DFT results

Cu2CdSiS4 (space group #121), temperature: 600, doping: 21; r²SCAN's bands with HSE06's correction to the gap (with spin-orbit coupling); calculated CBM − VBM energy difference with spin-orbit interaction (negative for overlap) 2.27 eV
NpMn2 (space group Fd-3m); DFT-r2SCAN; cell volume per atom 17.2 Å^3/atom [experiment: volume 15.75 Å³/atom (diffraction)]
Ir2Si (space group #225); DFT-r2SCAN; transport spin polarization (negative if minority spins dominate) 0.00 %; ħω_p (minimum over directions) 9.12 eV; highest Drude plasma frequency along any direction 9.12 eV; resistivity scaling figure of merit ρ_0 × λ 5.2 10⁻¹⁶ Ω m²; ρλ along the best axis 5.2 10⁻¹⁶ Ω m²; (ρλ)_max (worst axis) 5.2 10⁻¹⁶ Ω m²
Nb3S4 (space group P63/m); DFT-r2SCAN; compression modulus 94 GPa